Calculated properties

* barium gallium germanide (BaGa$_{2}$Ge$_{2}$) [No. 164]: r²SCAN enthalpy of formation -0.40 eV atom⁻¹
* AlTlSi$_{2}$S$_{6}$ [No. 1]: r²SCAN+rVV10 density 3.55 g/cm^3, energy relative to the most stable decomposition products -24 meV/atom, atomization energy per atom 4.31 eV atom⁻¹
* silver phosphide (Ag$_{3}$P$_{11}$) [No. 8]: r²SCAN volume 20.5 A^3/atom [experimental value: volume 20.31 Å³/atom (diffraction)]
* BePO$_{3}$F [No. 12]: r²SCAN+rVV10 area-normalized exfoliation energy 14.0 meV/Å^2